With EAM (force field), we obtain for CoCuAl (P3m1) (remark: doubtful: it relaxed to a cell whose proportions differ from the given one's by over 8%) a bulk modulus of 83 GPa. With GGA-PBE, we obtain for Mg (Fm-3m) a bulk modulus of 35 GPa. In experiments on Mg (P63/mmc), the bulk modulus is 35.6 GPa (isothermal). Calculations on B4SbP3 (P-43m) with PET-OMAD-S (machine-learned potential) yield a bulk modulus of 140 GPa. Calculations on PbGeSi10 (Cm) with MACE-MPA-0 (machine-learned potential) yield a bulk modulus of 74 GPa. Calculations on Hf2WMo2C5 (R-3m) with PET-OMat-S (machine-learned potential) yield a bulk modulus of 289 GPa. With SevenNet-l3i5 (machine-learned potential), we obtain for Fe₂Co₇Ni (P3m1) a bulk modulus of 353 GPa. With r²SCAN, we obtain for Ag2Te (Cmce) a bulk modulus of 60 GPa. Experimentally, Ag2Te (monoclinic beta-Ag2Te, P21/c) has a bulk modulus of 66.48 GPa (powder, 300 K, high-pressure XRD). Calculations on cupric oxide (P6₃mc) with PET-MAD-S 1.6 (machine-learned potential) yield a bulk modulus of 158 GPa.